DFT results

At the PBE+U level, Al14EuLa3Pt2 in Imm2 shows a net magnetic moment μ of 0.35 μ_B/atom.

According to GW (G₀W₀@PBEsol), S2SeZn3 in P3m1 (-1.2% biaxial strain in the (11-20) plane) has a theoretical E_g of 2.33 eV.

At the WC level, wurtzite FLi (-2% biaxial strain in the (0001) plane) shows an average volume per atom of 9.9 A^3/atom. In the lab, unstrained FLi (Fm-3m) shows a volume of 8.17 Å³/atom (diffraction).

According to AM05, O4SiTi in P2 (at 5 GPa) (remark: doubtful) has an effective mass of electrons of 2.82 m0.

At the DFT-PBEsol level, CN3Ti4 in Cmmm (+1.6% biaxial strain in the (010) plane, other dimensions held) shows a ⟨d_NN⟩ of 2.112 Å, a minimum first-shell coordination distance d_min of C of 2.102 Å and a maximum first-shell bond length around carbon of 2.136 Å.

According to DFT-PBE, MnCoNi6 in Pmm2 (+1.5% uniaxial strain along [001]) has an average volume per atom of 11.2 A^3/atom.

At the DFT-PBE level, AuCl6Cs2Na in I4/mmm (at 1.5 GPa) shows an a of 7.186 Å, a c-axis length of 11.46 Å, a volumetric mass density of 3.921 g/cm^3, a ⟨d_NN⟩ of 2.651 Å, a minimum first-shell coordination distance d_min of Cs of 3.604 Å and a maximum first-shell bond length around cesium of 3.835 Å.

According to DFT (LDA), Au3Sn in Pm-3m has a frequency of the lowest Γ-point optical mode (negative values denote imaginary frequencies) of 65.07 cm^-1.

At the AM05 level, Pt2SnTaTe8 in P2/m shows a density of states within about 0.4 eV of the Fermi energy of 0.558 states/eV per atom.

At the DFT-PBE level, NiB in Pm-3m shows an average volume per atom of 8.0 A^3/atom. Experimentally, NiB (Cmcm) has a volume of 8.02 Å³/atom (diffraction).

According to DFT-PBE, Se in C2/m has an avg. Fermi velocity v_F of 5.889 10⁵ m/s.

At the DFT-PBE level, Sc5InN6 in P2/m (remark: doubtful) shows a direction-averaged optical dielectric constant of 10.35.

According to optB86b-vdW, ZnHgSeTe in R3m (remark: doubtful: it includes the strain energy of another functional's geometry) has a ΔE_f of -0.26 eV per atom.

At the DFT-PBEsol level, YLuO3 in P3m1 (+0.8% uniaxial strain along [0001]) shows an elastic strain energy of 0.300 meV per atom and a stress along the uniaxial loading direction (positive for tension) of 1.120 GPa.

According to SevenNet-l3i5 (machine-learned potential), CoIrRu in P3m1 has an average volume per atom of 13.4 A^3/atom.

At the DFT-PBE level, 2H-BaMnO3 in P6_3/mmc (spins ferromagnetic) shows an average volume per atom of 14.2 A^3/atom. In experiments on BaMnO3 (P63/mmc), the volume is 13.54 Å³/atom (diffraction).

At the PBE+U level, CdCrV3O10 in C2/m shows a ΔE_f of -2.21 eV per atom.

According to DFT-PBE, a freestanding sheet of ordered Sb2Se1.5Te1.5 has an a of 4.192 Å, a unit-cell edge length b of 7.259 Å, a ⟨d_NN⟩ of 2.912 Å, a geometric thickness (center to center of the outermost atoms) of 7.281 Å, a minimum first-shell coordination distance d_min of Sb of 2.810 Å and a maximum first-shell bond length around antimony of 3.156 Å.

According to CHGNet 0.3.0 (machine-learned potential), ordered Hf0.5Ti0.5N in P-6m2 (-2% biaxial strain in the (10-10) plane) has an average volume per atom of 10.8 A^3/atom.

According to SCAN, AlGeLa in I4_1md (remark: doubtful) has a density of states within about 0.2 eV of the Fermi energy of 0.198 states/eV per atom.

According to DFT-PBE, DyGe3Ni in Cmmm has an a of 4.094 Å, a unit-cell edge length b of 21.70 Å and a c-axis length of 4.095 Å.

According to PET-OMat-S (machine-learned potential), Ti2HfCN2 in P3m1 (+2.4% biaxial strain in the (0001) plane) has an average volume per atom of 10.9 A^3/atom.

At the DFT-HSE06 level, zinc blende CdTe shows a theoretical E_g of 1.46 eV. In experiments on it, the band gap is 1.45 eV (298 K).

At the DFT-PBE level, Ca3P4 in Fdd2 shows a bulk elastic modulus of 49 GPa.

At the DFT-PBE level, AsInPSb in Pmm2 (-1.5% biaxial strain in the (010) plane) (remark: doubtful: the k-mesh, or the interpolation on it, may be too coarse) shows a density of states within about 0.2 eV of the Fermi energy of 0.255 states/eV per atom and an avg. Fermi velocity v_F of 6.276 10⁵ m/s.

At the PET-OMAD-S (machine-learned potential) level, In5N6Sc in Cm shows a frequency of the lowest Γ-point optical mode (negative values denote imaginary frequencies) of 79.43 cm^-1.

At the DFT (LDA) level, AlGa5P6 in P31m (remark: doubtful) shows an effective mass of electrons of 0.28 m0.

At the rigid-ion Morse (force field) level, ordered Mg0.5Zn0.5O in P3m1 (P3m1 order with 25% unlike pairs) shows an average volume per atom of 11.8 A^3/atom.

At the PET-OMat-S (machine-learned potential) level, CuAu-I Ga0.5Al0.5As (-2% biaxial strain in the (001) plane) shows an average volume per atom of 23.1 A^3/atom.

At the PBE+U level, Gd4Mn2P5 in P-3m1 shows a largest single-site spin moment (m_max) of 6.900 μB.

At the optB86b-vdW level, NbReV2Zr2 in C2/m shows a theoretical E_g of 0.00 eV.

At the DFT-PBEsol level, MnMo in P4/mmm shows a theoretical E_g of 0.00 eV.